PET-OMat-S (machine-learned potential) run on hexagonal vanadium iron germanide (VFeGe) in P-62m finished: volume = 13.2 Å³ per atom
DFT (PBEsol) run on HgFeAl4Se8 in F-43m, +1.5% biaxial strain in the (001) plane finished: density = 5.379 g/cm³, mean distance to the nearest neighbour = 2.504 Å, shortest distance from Hg to its first shell of neighbours = 2.582 Å, longest distance from Hg to its first shell of neighbours = 2.582 Å, strain normal to the (001) plane = -1.947 %
DFT (PBEsol) run on rhombohedral lithium actinium mercury germanide (LiAc4HgGe2) in R-3m, ε_[0001] = +1%, uniaxial finished: density of states within about 0.2 eV of the Fermi level = 0.912 states/eV per atom, energy relative to the unstrained cell = 0.458 meV/atom, uniaxial stress, positive in tension = 0.546 GPa
DFT (PBE) run on antiperovskite Fe2Ni2N in P4/mmm finished: formation energy = 0.00 eV per atom
DFT (PBE) run on orthorhombic Cs2Pb2Cl3IBr2 in Pmm2 finished: electron effective mass = 0.24 electron masses
PW91 run on trigonal Si2CGe in P3m1, under biaxial strain of +2% in the (0001) plane finished: density of states within about 0.2 eV of the Fermi level = 0.112 states/eV per atom
PET-OMAD-S+D3(BJ) (machine-learned potential) run on monoclinic WMoS2Se2 in Pm finished: volume = 17.6 Å³ per atom
DFT (r2SCAN) run on trigonal lead cadmium telluride (Pb2CdTe3) in P-3m1 finished: volume = 32.5 Å³ per atom
DFT (PBEsol) run on rhombohedral sodium vanadium chloride (Na2V3Cl8) in R-3m (remark: not the ground state; doubtful) finished: hole mass (harmonic mean over directions) = 7.725 m_e
DFT (PBEsol) run on layered hexagonal AlN finished: volume = 9.8 Å³ per atom; vs measured: AlN (P63mc): volume 10.43 Å³/atom (diffraction)
DFT (PBEsol) run on V4Fe4CO in Pmmm (remark: doubtful) finished: magnetic moment = 0.31 μB per atom
DFT (PBE) run on NbC in P63/mmc finished: density of states within about 0.2 eV of the Fermi level = 0.468 states/eV per atom, mean Fermi velocity = 5.770 10⁵ m/s
DFT (PBEsol) run on rhombohedral ordered Sn0.375Ge0.0625Si0.5625 in R3m, ε_[11-20] = -0.5%, uniaxial finished: volume = 26.0 Å³ per atom
revPBE run on PtAu in P4/mmm, -0.5% biaxial strain in the (110) plane finished: density of states within about 0.2 eV of the Fermi level = 0.836 states/eV per atom, mean Fermi velocity = 4.721 10⁵ m/s, energy relative to the unstrained cell = 0.378 meV/atom, mean in-plane stress, positive in tension = -0.508 GPa
DFT (r2SCAN) run on rutile TiO2 in P42/mnm finished: formation energy = -3.36 eV per atom; vs measured: formation enthalpy -218 kcal/mol (rutile)
PBE+D3(BJ) run on hexagonal ordered MoS0.5Se1.5 in P-6m2, under biaxial strain of -1% in the (0001) plane finished: volume = 18.8 Å³ per atom
DFT (r2SCAN) run on tetragonal hafnium tin selenide (HfSnSe4) in P4/mmm, pressure: 1 GPa finished: change in volume = -1.445 %
HSE06@PBE run on tin telluride (SnTe), free-standing 2D crystal, uniaxially strained in-plane by +1.5%, normal to a shortest lattice vector (remark: doubtful: the k-points may have missed a band edge, or a crossing of bands) finished: calculated band gap = 0.73 eV
DFT (PBEsol) run on tetragonal cadmium zinc phosphide (CdZn2P2) in P-42m, pressure: 5 GPa finished: change in volume = -5.694 %
RPBE run on hexagonal Li7Mg intermetallic in P-6m2 finished: density of states within about 0.2 eV of the Fermi level = 0.490 states/eV per atom
DFT (PBEsol) run on BaAg2S2 in P-3m1, -1.5% biaxial strain in the (10-10) plane finished: energy relative to the unstrained cell = 3.523 meV/atom, mean in-plane stress, positive in tension = -1.667 GPa
DFT (PBE) run on GaAlNAs in P3m1, on the lattice of GaAlNP (remark: doubtful: differences from other cells or methods may come from unequal k-meshes, smearings or other settings; without LO-TO splitting) finished: highest zone-center phonon = 696 cm⁻¹
MACE-MPA-0 (machine-learned potential) run on hexagonal vanadium molybdenum nitride (VMoN2) in P-6m2 finished: volume = 9.5 Å³ per atom
DFT (r2SCAN) run on tetragonal thallium sodium nickel fluoride (TlNaNiF4) in I4mm finished: largest spin moment on one atom = 1.768 μB
DFT (PBE) run on trigonal scandium aluminum phosphide (ScAlP2) in P3m1 finished: volume = 23.6 Å³ per atom
DFT (r2SCAN) run on orthorhombic strontium lead titanium oxide (SrPbTi2O6) in Pmm2, [001], [100] shear strain component = +4.5% (remark: doubtful: two programs disagree under PBEsol) finished: hole mass (harmonic mean over directions) = 1.050 m_e
LAK run on cubic CsGeBr3 in Pm-3m finished: electron effective mass = 0.15 electron masses
DFT (PBE) run on orthorhombic Ag5PdSn2 intermetallic in Pmm2 finished: lowest optical phonon at the zone centre (negative if imaginary) = 47.37 cm⁻¹
PET-OMat-S+D3(BJ) (machine-learned potential) run on orthorhombic Zr3Ge3N8 in Imm2 finished: bulk modulus = 177 GPa
DFT (PBE) run on monoclinic Ga3AlAs2Bi2 in Pm finished: density of states within about 0.2 eV of the Fermi level = 0.090 states/eV per atom
PET-OMat-S (machine-learned potential) run on trigonal AgGaSeTe in P3m1 finished: volume = 23.4 Å³ per atom
PBE+D3 run on matlockite-type BaFBr finished: hole mass (harmonic mean over directions) = 1.127 m_e